First-principles data

Crystal	Space group	Case	Functional	Remark	Result	lab value
rhombohedral PtAg2O2	R-3m	fixed Ag2NiO2 cell	PBE	-	average nearest-neighbour interatomic distance 2.263 angstrom; mean distance d_avg of the 6 nearest atoms from the Pt site 2.071 angstrom	-
orthorhombic Bi2Al2Cd	Cmmm	-	r2SCAN	-	atomic volume 27 Å3/atom	-
trigonal Zn3SSe2	P3m1	+1% [1-100] uniaxial strain	LDA	-	hole effective mass (harmonic mean over directions) 0.245 mₑ; E_strained − E_unstrained 0.587 meV/atom; uniaxial stress (tension positive) 0.910 GPa	-
α-NiS	P63/mmc	-	PBEsol	without LO-TO splitting	maximum zone-center phonon frequency (no LO-TO splitting) 291 cm-1	NiS (R3m): highest zone-centre phonon 370 cm⁻¹ (Raman)
orthorhombic ordered Ta0.25Nb0.75O2	Cmmm	+1.8% shear, axes [010] and [100]	PBEsol	-	E_strained − E_unstrained 0.500 meV/atom; shear stress 0.795 GPa	-
w-BN	P63mc	-0.8% uniaxial strain along [11-20]	PBE	-	average transverse strain 0.074 %	-
ZrWMo4N6	P3m1	+3% uniaxial strain along [1-100]	CHGNet 0.3.0 (machine-learned potential)	-	atomic volume 11 Å3/atom	-
rhombohedral SnFe6LiGe3	R3m	-	SevenNet-l3i5 (machine-learned potential)	-	atomic volume 14 Å3/atom	-
cubic cadmium(II) oxide	Fm-3m	-	optB88-vdW	doubtful	N(E) within ~0.4 eV of EF 0.042 states/eV per atom	-
tetragonal Al2PtRh	P4/mmm	(001) plane strained biaxially by -0.75%	PW91	-	calculated energy gap 0.0 eV	-
Rb2SnBrClI4	I4mm	-	PBE	-	effective mass of electrons 0.39 mₑ	-
SnTiS2Se2	-	2D sheet	PET-OMat-S (machine-learned potential)	-	heat of formation -0.7 eV/atom	-
tetragonal HfTiPb2O6	P4/mmm	at 8 GPa	PBEsol	-	hole effective mass (harmonic mean over directions) 0.402 mₑ	-
orthorhombic Cd2Mg2SSeTe2	Pmm2	(001) plane strained biaxially by -1%	r2SCAN	-	atomic volume 30 Å3/atom	-
rhombohedral magnesium metastannate	R3c	at 5 GPa	LDA	-	calculated smallest direct gap 2.931 eV	-
tetragonal niobium arsenide	I4_1md	+3.6% [001] uniaxial strain	TPSS	-	atomic volume 18 Å3/atom	unstrained NbAs (I41md): volume 17.39 Å³/atom (diffraction)